Crystal & Space group & Case & Method & Remark & Computed band gap [eV] & measured \\
\hline
CdZnCl4 & - & sheet & HSE06@PBE & - & 5.39 & - \\
CrCS & Pmn21 & -1.5% uniaxial strain along [001] & GGA-PBEsol & - & 0.00 & - \\
La$_{2}$NiSe$_{6}$Si & No. 123 & on the lattice of La2NiSiS6 & HSEsol & - & 0.00 & - \\
ordered Ge$_{0.25}$Si$_{0.75}$C & No. 156 & on the lattice of PbSi3C4 & DFT-LDA & - & 1.91 & - \\
AlCsSTe & No. 25 & - & GGA-PBE & - & 0.00 & - \\
face-centered cubic Au & - & at 2.5 GPa & RPBE & - & 0.00 & Au (Fm-3m) at ambient pressure: band gap = 0 eV (a metal, no gap) \\
BiCu$_{2}$S$_{3}$ & No. 14 & - & GGA-PBE & - & 0.00 & - \\
Al$_{4}$C$_{2}$Sn & No. 160 & at 4 GPa & DFT-LDA & - & 0.00 & - \\
AsClMgZn & No. 156 & at 3 GPa & HSE & - & 0.43 & - \\
Ta3NbTi2C6 & C2 & at 10 GPa & GGA-PBEsol & - & 0.00 & - \\
As$_{6}$GaIn$_{6}$Sb & No. 160 & at 1.5 GPa & PBE0 & - & 0.78 & - \\
GdLaO$_{6}$V$_{2}$ & No. 123 & - & HSE03 & not the ground state & 0.00 & - \\